DFT results

Calculations on Sc2ZrRu3Ge3 (Amm2) with r²SCAN yield a magnetization of 0.001 T and a spin polarization at the Fermi level of 4 %.
Calculations on PdNi (R-3m) with r²SCAN yield a magnetization of 0.52 T and a spin polarization at the Fermi level of -45 %.
Calculations on YCo3 (R-3m) with r²SCAN yield a magnetization of 0.80 T and a spin polarization at the Fermi level of -51 %. As measured, it has a net moment of 0.45 μB/atom (by vibrating-sample magnetometry, on a powder).
Calculations on Sr8InBi5 (I-4) with r2SCAN+rVV10 yield a magnetization of 0.045 T and a spin polarization at the Fermi level of 100 %.
Calculations on 4Hc-TaSe2 (P6_3mc) with r2SCAN+rVV10 yield a magnetization of 0.14 T and a spin polarization at the Fermi level of -37 %.
Calculations on NpU2O6 (P-3m1) with r2SCAN+U yield a magnetization of 0.67 T.
Calculations on Mn5SiB2 (I4/mcm) with r²SCAN yield a magnetization of 1.39 T and a spin polarization at the Fermi level of 45 %. As measured, it has a saturation moment per atom of 0.7664 μB (polycrystal, 5 K, SQUID magnetometry).
Calculations on V2UTlO8 (P-3m1) with r2SCAN+U yield a magnetization of 0.052 T.
Calculations on Ti13Ge3 (Pmm2) with r²SCAN yield a magnetization of 0.020 T and a spin polarization at the Fermi level of 3 %.
Calculations on NiCuSrF6 (C2) with r2SCAN+U yield a magnetization of 0.28 T.
With r2SCAN+rVV10, we obtain for Y2EuSe3 (P-3m1) a magnetization of 0.55 T and a spin polarization at the Fermi level of 7 %.
With r²SCAN, we obtain for Fe2Rh3Zn (P4/mmm) a magnetization of 1.34 T and a spin polarization at the Fermi level of -28 %.
With r2SCAN+U+rVV10, we obtain for MnF5 (P2_1) a magnetization of 0.32 T.
With r²SCAN, we obtain for ZnCoLa4 (P-1) a magnetization of 0.032 T and a spin polarization at the Fermi level of 5 %.
With r2SCAN+U+rVV10, we obtain for VMgRbI6 (C2) a magnetization of 0.063 T.
Calculations on NiMn2V3P6O24 (R3) with r2SCAN+U yield a magnetization of 0.080 T.